Calculations on the (100) face of monoclinic Cr<sub>4</sub>Fe [C2/m] (11.5-Å-thick slab) with PBEsol yield a work function φ of 4.38 eV.
With HSEsol, we obtain for C replacing N (C<sub>N</sub>) in a sheet of ZrNCl (1-in-8 replacement) (remark: doubtful) a work function φ of 7.11 eV.
Calculations on the (010) face of orthorhombic Co<sub>6</sub>GaAl<sub>5</sub> [Cmmm] (12.0-Å-thick slab) with PBEsol yield a work function φ of 4.95 eV.
With HISS, we obtain for the (110) face of tetragonal Sc<sub>5</sub>Co<sub>4</sub>Cu [P4/mmm] (4.3-Å-thick slab) a work function φ of 3.04 eV.
Calculations on a (101)-oriented film of V<sub>5</sub>W<sub>4</sub>Ru (≈9-Å-thick layer, film plane {510} in the underlying cubic frame, outermost V exchanged for Cr) with PBEsol yield a work function φ of 4.13 eV.
Calculations on the (100) face of orthorhombic CaPtAl [Pnma] (14.2-Å-thick slab) with r2SCAN+D3(BJ)-ATM+SOC yield a work function φ of 4.07 eV.
Calculations on the (0001) face of rhombohedral Co [R-3m] (22.6-Å-thick slab) with PBEsol yield a work function φ of 4.76 eV. When Co (hcp, P63/mmc) is measured, the work function is 5.1 eV ((0001) face, 300 K, photoemission).
With LDA, we obtain for a (11-20)-oriented film of Zr<sub>3</sub>C (approximately 8 Å thick, with Ta on the outermost Zr sites) a work function φ of 3.38 eV.
With PBEsol, we obtain for a (001) film of Ti2Nb (about 13 Å thick, with Ta for the outermost Ti) a work function φ of 3.75 eV.
Calculations on the (110) face of triclinic AuGaTe<sub>3</sub> [P-1] (13.3-Å-thick slab) with PBEsol (remark: doubtful) yield a work function φ of 5.10 eV.
Calculations on the (100) face of tetragonal IrRhCo<sub>2</sub> [I-4m2] (5.4-Å-thick slab) with HSE06 yield a work function φ of 4.58 eV.
Calculations on the (100) face of tetragonal TaWAu [P4/nmm] (6.6-Å-thick slab) with PBEsol yield a work function φ of 4.32 eV.
Calculations on the (10-10) surface of Mg3Y3Zn2Al [P-62m] (6.6 Å film) with r2SCAN yield a work function φ of 3.16 eV.
With GAM, we obtain for the (110) face of monoclinic Nb<sub>2</sub>RuTe<sub>4</sub> [C2/m] (10.6-Å-thick slab) a work function φ of 4.47 eV.
Calculations on a (110)-oriented film of Zr<sub>3</sub>AlN (approximately 10 Å thick, with In on the outermost Al sites) with HISS yield a work function φ of 3.40 eV.
With HSE06, we obtain for a (100)-oriented film of Ba<sub>2</sub>TaAs<sub>3</sub> (thickness ≈ 13 Å, indices referred to the ordered cell) (remark: doubtful: this k-mesh is coarse for a metal) a work function φ of 2.20 eV.
With vdW-DF2, we obtain for a (010)-oriented film of FeCo<sub>5</sub> (approximately 10 Å thick, with Ni on the outermost Co sites) a work function φ of 4.40 eV.
With r2SCAN+SOC, we obtain for the (10-10) face of hexagonal Pd<sub>2</sub>AgZn<sub>6</sub> [P-62m] (12.8-Å-thick slab) a work function φ of 4.63 eV.
Calculations on the (11-20) face of trigonal CaScCu<sub>2</sub>Ge<sub>2</sub> [P-3m1] (4.2-Å-thick slab) with PBEsol yield a work function φ of 3.82 eV.
Calculations on the (10-10) surface of Y3ZnGa3Ge2 [P-62m] (6.1 Å film) with PBEsol yield a work function φ of 3.11 eV.
Calculations on a (110)-oriented film of CoPtCuAl<sub>5</sub> (approximately 8 Å thick, with In on the outermost Al sites) with LDA yield a work function φ of 4.51 eV.
Calculations on the (11-20) face of hexagonal SrPtZn [P-6m2] (10.8-Å-thick slab) with HSE06 yield a work function φ of 3.02 eV.
Calculations on the (100) face of orthorhombic W<sub>5</sub>Ag<sub>3</sub> [Immm] (8.3-Å-thick slab) with LDA yield a work function φ of 4.50 eV.
With r2SCAN, we obtain for the (11-20) face of rhombohedral RbWCl<sub>6</sub> [R-3m] (14.2-Å-thick slab) a work function φ of 5.28 eV.